Simulation summary

Q: What does DFT-HSE06 give for TbYNBr3 (C2/m) (remark: 4f levels left out)?
A: The calculated minimum vertical gap between the valence and conduction bands is 3.24 eV.

Q: What does DFT-r2SCAN give for Pd2HfLa (R-3m)?
A: The hyperbolic spectral bandwidth Δ(ħω) is 0.00 eV and the mean imaginary part of the interband dielectric function from 800 to 2500 nm is 33.

Task: estimate the DFT-r2SCAN result for Al4Ta5 (P6_3/mcm).
Answer: unscreened intraband plasma energy 2.75 eV, lowest bare plasma energy over all polarisations 2.55 eV, energy of the lowest plasmon mode 19.40 eV, solar absorptivity of the opaque material 44 %, visible light transmittance of a 10 nm film 23 % and hyperbolic spectral bandwidth Δ(ħω) 0.00 eV

Task: estimate the DFT-r2SCAN result for Cr2B3 (Cmcm).
Answer: log-log slope of magnetic moment versus volume 4.15 and bulk modulus (K) 236 GPa

Task: estimate the r²SCAN+U result for NiCuPbF6 (C2/c).
Answer: lead 6s occupation number per atom 1.9, VBM-referenced center of mass of the occupied Pb 6s partial DOS -4.65 eV, lead 6p occupation number per atom 0.6, VBM-referenced center of mass of the occupied Pb 6p partial DOS -3.85 eV, copper 3d occupation number per atom 9.1 and VBM-referenced center of mass of the occupied Cu 3d partial DOS -3.24 eV

Task: estimate the DFT-r2SCAN result for Ag4Mg2Sr3 (C2/m).
Answer: average Bader charge of Sr 1.30 e, average Bader charge of Mg 1.08 e and average Bader charge of Ag -1.52 e

Q: What does r²SCAN+U shifted to the HSE06 gap give for VGaMgO4 (P4_122)?
A: The refractive index perpendicular to the c axis at 589 nm is 1.98 and the c-axis refractive index at 589 nm is 1.90.

Q: What does r²SCAN+rVV10 shifted to the HSE06 gap give for RbLiErCl5 (C2/c)?
A: The long-wavelength refractive index is 1.64, the electronic dielectric constant is 2.70, the n(589 nm) is 1.66, the long-wavelength birefringence is 0.017, the optical birefringence at 589 nm is 0.018 and the Abbe's number is 44.

Q: What does r²SCAN+U give for MnCaAs2O7 (P2_1/c)?
A: The modulus of rigidity is 31.1 GPa, the elastic modulus (E) is 81.3 GPa, the ν is 0.31, the D_calc is 3.89 g/cm3, the bulk modulus (K) is 67.5 GPa and the universal anisotropy is 2.1.

Q: What does DFT-r2SCAN give for InPtSr2 (Amm2)?
A: The density of states at the Fermi energy is 0.63 per eV per atom.

Q: What does DFT-r2SCAN give for Y2Cu4Zn3Al (P-4m2)?
A: The yttrium electric field gradient (Vzz) is 3.85 ×10²¹ V/m², the η of the EFG at Y is 0.07, the aluminum electric field gradient (Vzz) is -1.52 ×10²¹ V/m², the η of the EFG at Al is 0.00, the size of the Al NMR quadrupolar coupling CQ is 5.38 MHz and the highest-frequency Al NQR line is 1.62 MHz.

Task: estimate the DFT-r2SCAN result for Fe5TaTi4 (P4/mmm).
Answer: maximum ρλ over the transport axes 21.6 ×10⁻¹⁶ Ω m²

Q: What does DFT-r2SCAN give for NbTi (P2_1/m)?
A: The 46 component of the elastic stiffness tensor in Voigt notation is -4.8 GPa.

Task: estimate the DFT-r2SCAN result for Fe2Rh3Pt4 (C2/m).
Answer: iron electric field gradient (Vzz) -0.96 ×10²¹ V/m² and η of the EFG at Fe 0.59

Task: estimate the DFT-r2SCAN result for Pt2IrCr (P4/mmm).
Answer: volume-normalized absorption cross section of a small nanosphere in water (400–700 nm) 9.2 μm²/μm³ and volume-normalized absorption cross section of a small nanosphere in water (700–1350 nm) 3.7 μm²/μm³

Q: What does DFT-r2SCAN give for Ga2Pt7Sr3 (R-3m)?
A: The platinum 5d occupation number per atom is 9.1, the occupied Pt 5d band center relative to the Fermi level is -3.26 eV, the gallium 4s occupation number per atom is 1.3, the occupied Ga 4s band center relative to the Fermi level is -7.27 eV, the gallium 4p occupation number per atom is 2.3 and the occupied Ga 4p band center relative to the Fermi level is -4.20 eV.

Task: estimate the DFT-HSE06 result for GaSiSe (R-3m).
Answer: calculated minimum vertical gap between the valence and conduction bands 1.56 eV and calculated electronic band gap Eg with SOC included 1.55 eV

Task: estimate the DFT-r2SCAN result for V2Ti3P3 (P6_3/mcm).
Answer: unscreened intraband plasma energy 2.67 eV, lowest bare plasma energy over all polarisations 2.24 eV, energy of the lowest plasmon mode 20.44 eV, plasmonic quality factor −ε1/ε2 at 633 nm 0.14, solar absorptivity of the opaque material 40 % and visible light transmittance of a 10 nm film 22 %

Q: What does DFT-r2SCAN give for WLaO4Br (C2/m)?
A: The E_form is -2.77 eV/atom.

Q: What does DFT-r2SCAN give for BaO3 (Aea2)?
A: The barium electric field gradient (Vzz) is -11.8 ×10²¹ V/m², the η of the EFG at Ba is 0.28, the size of the Ba NMR quadrupolar coupling CQ is 67.1 MHz and the highest-frequency Ba NQR line is 34.0 MHz.

Task: estimate the r²SCAN shifted to the HSE06 gap result for BaCu2HfS4 (I222).
Answer: long-wavelength refractive index 2.41, electronic dielectric constant 5.82, n(589 nm) 2.60, long-wavelength birefringence 0.059, optical birefringence at 589 nm 0.087 and direct absorption onset at α = 1 μm⁻¹ 2.58 eV

Task: estimate the r²SCAN+rVV10 result for C8H16N2NiS2 (C2/c).
Answer: energy separation ΔE to the next valence band 0.00 eV

Task: estimate the DFT-r2SCAN result for BiGa2Zn2 (I4/mmm).
Answer: E_form 0.13 eV/atom

Task: estimate the DFT-r2SCAN result for calcium acetylide (I4/mmm).
Answer: hydrostatic pressure coefficient of the energy gap -70.0 meV/GPa, calculated hydrostatic deformation potential of the gap (dE_g/dlnV) 4.09 eV, calculated hydrostatic deformation potential of the lowest direct gap (dE/d ln V) 2.67 eV and bulk modulus (K) 58.4 GPa
In the lab, CaC2 (I4/mmm) shows a bulk modulus of 62 GPa (CaC2-I, tetragonal, powder, in situ high-pressure XRD).

Q: What does DFT-r2SCAN give for ordered CaGa3.5Al0.5 (P-4m2)?
A: The calcium electric field gradient (Vzz) is 0.82 ×10²¹ V/m², the η of the EFG at Ca is 0.31, the size of the Ca NMR quadrupolar coupling CQ is 0.805 MHz, the highest-frequency Ca NQR line is 0.171 MHz, the aluminum electric field gradient (Vzz) is -1.88 ×10²¹ V/m² and the η of the EFG at Al is 0.00.

Task: estimate the DFT-r2SCAN result for Zr4Mn2In5 (P2/m).
Answer: 46 component of the elastic stiffness tensor in Voigt notation 4.5 GPa

Task: estimate the DFT-r2SCAN result for Y2CaSe3 (P-3m1).
Answer: E_form -2.12 eV/atom

Q: What does r²SCAN+rVV10 give for Ca8As5Se (I-4)?
A: The selenium electric field gradient (Vzz) is 3.97 ×10²¹ V/m² and the η of the EFG at Se is 0.00.

Q: What does DFT-r2SCAN give for Ru3V2Zr (P4/mmm)?
A: The average QTAIM atomic volume of Zr is 14.3 Å3, the average QTAIM atomic volume of V is 9.1 Å3 and the average QTAIM atomic volume of Ru is 18.7 Å3.

Task: estimate the DFT-r2SCAN result for TiMnCo4 (F-43m).
Answer: shortest Co–Co distance 2.35 Å, distance between the nearest manganese and cobalt atoms 2.76 Å and distance between the nearest titanium and cobalt atoms 2.76 Å

Q: What does r²SCAN+rVV10 give for Cu3CeRb2Te5 (C2/m)?
A: The density of states at the Fermi energy is 0.33 per eV per atom.

Task: estimate the DFT-r2SCAN result for CoNb4Ge (P4/mcc).
Answer: shortest Co–Co distance 2.53 Å, shortest Ge–Ge distance 2.53 Å and distance between the nearest niobium and cobalt atoms 2.58 Å